First-principles data

In experiments on YOF (R-3m), the volume is 13.10 Å³/atom (diffraction).
Q: What does DFT (r2SCAN) give for rhombohedral yttrium oxide fluoride (R3̄m, #166)?
A: The average volume per atom is 13 Å^3/atom.

Measurements on Ta2Zn3O8 (C2/c) find a volume of 12.26 Å³/atom (diffraction).
Q: What does hybrid DFT (HSE06) give for monoclinic Ta₂Zn₃O₈ (C2/c, #15)?
A: The average volume per atom is 12 Å^3/atom.

Task: estimate the rev-vdW-DF2 result for rhombohedral IrNdBr (R3̄m, #166).
Answer: average volume per atom 28 Å^3/atom

Task: estimate the DFT (r2SCAN) result for triclinic Ti₇MoC₁₆O₄₈ (P1̄, #2).
Answer: average volume per atom 12 Å^3/atom

Task: estimate the r2SCANh result for monoclinic ordered GeTe₀.₇₅S₀.₂₅ (P2/c, #13).
Answer: average volume per atom 27 Å^3/atom

Task: estimate the DFT (r2SCAN) result for triclinic Nb₇Zr₈ScC₁₆ (P1̄, #2).
Answer: average volume per atom 12 Å^3/atom

Q: What does DFT (r2SCAN) give for cubic OsReNb₂ (Fm3̄m, #225)?
A: The average volume per atom is 16 Å^3/atom.

Q: What does hybrid DFT (HSE06) give for MgInGaO4 (P4122)?
A: The average volume per atom is 11 Å^3/atom.

Q: What does r2SCAN+rVV10 give for monoclinic Zr₃Cu₂Tl₂Se₈ (C2/m, #12)?
A: The average volume per atom is 24 Å^3/atom.

Q: What does PBE0 give for Ba15MnO4F24 (Cm)?
A: The average volume per atom is 21 Å^3/atom.

Q: What does DFT (r2SCAN) give for monoclinic Ir₂Ac₅O₁₂ (C2/m, #12)?
A: The average volume per atom is 17 Å^3/atom.

Q: What does DFT (r2SCAN) give for Zr3Ta3N (Fd-3m)?
A: The average volume per atom is 18 Å^3/atom.

Task: estimate the DFT (r2SCAN) result for monoclinic RuLuO₄ (P2₁/c, #14).
Answer: average volume per atom 12 Å^3/atom

Task: estimate the hybrid DFT (HSE06) result for Pr2GeP (P21/c).
Answer: average volume per atom 28 Å^3/atom

Q: What does DFT (r2SCAN) give for tetragonal Sn₄FeMn (I422, #97)?
A: The average volume per atom is 20 Å^3/atom.

Q: What does DFT (r2SCAN) give for orthorhombic In₂Ca₂O₅ (Pnma, #62)?
A: The average volume per atom is 14 Å^3/atom.

Q: What does hybrid DFT (HSE06) give for 2H-NbLiSe₂?
A: The average volume per atom is 18 Å^3/atom.

Q: What does DFT (r2SCAN) give for orthorhombic SnRa₃O₄ (Pmn2₁, #31)?
A: The average volume per atom is 22 Å^3/atom.

Q: What does r2SCAN+rVV10 give for orthorhombic magnesium selenate (MgSeO₄) (Cmcm, #63)?
A: The average volume per atom is 12 Å^3/atom.

Q: What does r2SCAN+rVV10 give for orthorhombic Ag₂BaTe₂ (Pnma, #62)?
A: The average volume per atom is 30 Å^3/atom.

Task: estimate the r2SCAN+U result for orthorhombic VRb₂O₃ (Cmce, #64).
Answer: average volume per atom 19 Å^3/atom

Task: estimate the DFT (r2SCAN) result for hexagonal W₄Zr₉B (P6₃/mmc, #194).
Answer: average volume per atom 20 Å^3/atom

Q: What does DFT (r2SCAN) give for orthorhombic Sn₂TiO₆ (Cmmm, #65)?
A: The average volume per atom is 12 Å^3/atom.

Task: estimate the DFT (r2SCAN) result for orthorhombic Y₄NaSe₅ (Immm, #71).
Answer: average volume per atom 24 Å^3/atom

Q: What does DFT (r2SCAN) give for Ac2RuO6 (P212121)?
A: The average volume per atom is 15 Å^3/atom.

Task: estimate the r2SCAN+rVV10 result for tetragonal AuScLa (P4/nmm, #129).
Answer: average volume per atom 26 Å^3/atom

Q: What does r2SCAN+rVV10 give for monoclinic CdSbP (C2, #5)?
A: The average volume per atom is 26 Å^3/atom.

Q: What does DFT (r2SCAN) give for NiRhAl2 (P4/mmm)?
A: The average volume per atom is 13 Å^3/atom.

Q: What does r2SCAN+rVV10 give for monoclinic Sc₃AsTe (P2₁/m, #11)?
A: The average volume per atom is 22 Å^3/atom.

Q: What does DFT (r2SCAN) give for Bi2TiO5 (Cmc21)?
A: The average volume per atom is 16 Å^3/atom.

Task: estimate the DFT (r2SCAN) result for monoclinic ZnCd₂Se₃ (Cc, #9).
Answer: average volume per atom 27 Å^3/atom

Task: estimate the DFT (r2SCAN) result for trigonal VTi₃C₂Sb₂ (P3m1, #156).
Answer: average volume per atom 15 Å^3/atom